Computed values

## Ti5TaRu6 (space group Immm), (001) surface, 6.5 Å film
r2SCAN results
work function: 4.60 eV

## Sc4InAlN6 (space group Pmm2, no. 25), C_N (site 1 of 6), substitution level 1/24
HSE06 results
lattice constant a: 3.159 Å
lattice constant b: 4.502 Å
lattice constant c: 9.376 Å
mean distance from the doped site to its 6 nearest neighbours: 2.222 Å
change in volume per atom: 0.661 %

## tetragonal scheelite BiVO4, Cd_V, substitution level 1/4
r2SCAN+rVV10 results
substitution energy: 9.01 eV

## SrZnSi (space group P6_3/mmc, no. 194), Ge_Si, substitution level 1/8
r2SCAN results
substitution energy: -0.33 eV

## CsIBr2(10-10) (space group R-3m, no. 166), t_film = 11.1 Å
r2SCAN+D4+SOC results
electron affinity: 3.82 eV

## Ag2In2GeSe6 (space group Cc, no. 9), V_Ag^{0} (site 1 of 2), periodic cell with 44 atoms
SCAN results
calculated widest gap near the Fermi level: 0.983 eV
calculated gap between filled and empty levels: 0.000 eV
expt.: undoped Ag2In2GeSe6 (Cc): optical gap 1.59 eV (single crystal, 200 K)

## KNaTaNbO6 (space group Pmmm, no. 47)
rMGGAC results
remark: doubtful
hole mass (harmonic mean over directions): 1.532 m_e

## Ga7AlSe6S2 (space group P3m1, no. 156), Te_S (next to 3 Ga), substitution level 1/6
HSE06+D3(BJ) results
substitution energy: 0.90 eV

## Na2LiRhCl6 (space group R3), neutral Rh interstitial, 30-atom cell, from the pure elements
r2SCAN results
formation energy: 2.15 eV

## Sr2Ag2PBi(11-20) (space group P3m1, no. 156), t_film = 6.9 Å
r2SCAN results
electron affinity: 2.77 eV

## Au2CuIn2Sn (space group P-4m2, no. 115), Cd_In (4-fold site), substitution level 1/8
r2SCAN results
substitution energy: 0.29 eV

## Lu6PS4 (space group Cmcm, no. 63)
r2SCAN results
density: 9.038 g/cm³
mean distance to the nearest neighbour: 2.650 Å
lattice constant a: 3.739 Å
lattice constant b: 12.35 Å
lattice constant c: 19.24 Å
mean distance from P to its 8 nearest neighbours: 2.901 Å

## KMnCl3(101) (space group P4/mbm, no. 127), t_film = 8.1 Å
r2SCAN results
remark: not the ground state
surface energy: 0.22 J/m2

## BaScAu (space group P4/nmm), (100) surface, 12.0 Å film
BEEF-vdW results
remark: doubtful: it includes the strain energy of another functional's geometry
surface energy: 0.71 J/m2

## Sc5Ru4In (space group P4/mmm, no. 123)
PET-MAD-S 1.6 (machine-learned potential) results
volume: 17.5 Å³/atom

## Y3Te2S2 (space group P-1, no. 2)
HSE06 results
density of states within about 0.4 eV of the Fermi level: 0.226 states/eV per atom

## ordered AgTe1.5S0.5(010) (space group Cc, no. 9), t_film = 12.0 Å
BEEF-vdW results
remark: doubtful: it includes the strain energy of another functional's geometry
surface energy: 0.18 J/m2

## SrZnF5 (space group C2/c)
HSE06 results
remark: doubtful: the average over energy may be far from the value at the Fermi level itself, and can even change the other way
density of states within about 0.4 eV of the Fermi level: 0.364 states/eV per atom

## WAl5 (space group P6_322, no. 182), Mg_W, substitution level 1/8
OFR2 results
density of states within about 0.4 eV of the Fermi level: 0.269 states/eV per atom

## Ca4H6BrCl (space group C2/m)
PET-OMat-S (machine-learned potential) results
volume: 14.8 Å³/atom

## Ti2VMo2 (space group R-3m), Nb substituting for Ti, 1 in 14
optPBE-vdW results
density of states within about 0.4 eV of the Fermi level: 1.231 states/eV per atom

## VNbW2O10 (space group P4mm, no. 99), neutral vanadium-on-tungsten antisite defect, periodic cell with 28 atoms
vdW-DF-cx results
remark: doubtful: the moment doesn't fit the electron count, so bands are partly filled on this k-mesh
net spin moment of the cell: 1.25 μB
largest spin moment on one atom: 0.673 μB

## K3Ta2BiO9 (space group P-3m1, no. 164), Hf_Ta, substitution level 1/4
r2SCAN results
lattice constant a: 5.758 Å
lattice constant c: 7.067 Å
mean distance from the doped site to its 6 nearest neighbours: 2.062 Å
change in volume per atom: 1.834 %

## Mo3Si4 (space group I4/mmm), neutral Si vacancy (10-fold site), 35-atom cell
v2-sregTM results
density of states within about 0.4 eV of the Fermi level: 0.331 states/eV per atom

## Sr2PdAg3Zn4 (space group P-4m2, no. 115)
PET-OMAD-S (machine-learned potential) results
formation energy: -0.27 eV/atom

## RhPd5 (space group P4/mmm, no. 123)
PBEsol+DMFT results
largest lasting moment of a d shell in the paramagnet: 0.378 μB
largest instantaneous moment of a d shell: 1.340 μB
mass enhancement of the quasiparticles: 1.296

## Mn2CoIn (space group F-43m), neutral Mn vacancy (next to 4 Co and 4 Mn), 32-atom cell
AM05 results
remark: doubtful
density of states within about 0.4 eV of the Fermi level: 0.780 states/eV per atom
spin polarisation near the Fermi level: 16.65 %
net spin moment of the cell: 8.809 μB
largest spin moment on one atom: 3.093 μB

## SrPbCdO2Cl2 (space group Cm, no. 8), Se_Cl (next to 2 Cd and 2 Sr), substitution level 1/8
HSE06 results
calculated widest gap near the Fermi level: 2.647 eV
calculated gap between filled and empty levels: 0.988 eV
net spin moment of the cell: 1 μB
largest spin moment on one atom: 0.426 μB

## BiGaSnTe (space group R3m, no. 160), V_Bi^{0}, 28-atom cell, chemical potentials of the pure elements
MACE-MPA-0 (machine-learned potential) results
remark: doubtful: it includes the strain energy of another functional's geometry
formation energy: 0.19 eV

## KTe(11-20) (space group P6_3/mmc, no. 194), t_film = 8.3 Å
HSE12 results
ionization energy: 4.44 eV

## AgGaO2 (space group Pna21), (010) surface, 14.2 Å film
r2SCAN results
calculated band gap: 0.78 eV
expt.: bulk AgGaO2 (Pna21): band gap 2.2 eV (powder)

## Sr2MgCd3Sb2Bi2 (space group Cm, no. 8)
AM05 results
density of states within about 0.4 eV of the Fermi level: 0.050 states/eV per atom